First-principles data

NbMo6 (space group No. 166); DFT (PBEsol); volume: 15.6 Å³/atom
Ru2Pt (space group No. 139); HISS; calculated band gap: 0.00 eV
alpha-quartz SiO2 (space group No. 154), +1.5% uniaxial strain along [0001]; DFT (r2SCAN) (remark: without LO-TO splitting); highest zone-center phonon frequency: 1166 cm-1; vs observed: unstrained SiO2 (P3221): highest zone-centre phonon = 1157 cm⁻¹ (1.5 K, infrared reflectivity fit)
Ba2PbSiSe6 (space group C2); hybrid DFT (HSE06); calculated band gap: 1.15 eV
RbScZnBrCl5 (space group No. 1); DFT (r2SCAN); highest zone-centre vibration of the computed cell: 318.0 cm⁻¹; energy of mixing from RbScZnBr6 and RbScZnCl6 in the P312 structure: -0.672 meV/atom
MgRhN (space group No. 131); TPSS; calculated band gap: 0.00 eV
ordered In0.4Ga0.6P0.4As0.6 (space group No. 160); DFT (PBEsol); elastic constant C44: 32.31 GPa; Poisson's ratio (Hill average): 0.268; Vickers hardness (empirical estimate): 5.538 GPa; longitudinal speed of sound in a polycrystal: 4.777 km/s; transverse speed of sound in a polycrystal: 2.689 km/s; elastic Debye temperature: 309.9 K
Cs5RbCl2Br4 (space group C2/m); r²SCAN+D3(BJ); mean electron effective mass: 0.39 m_e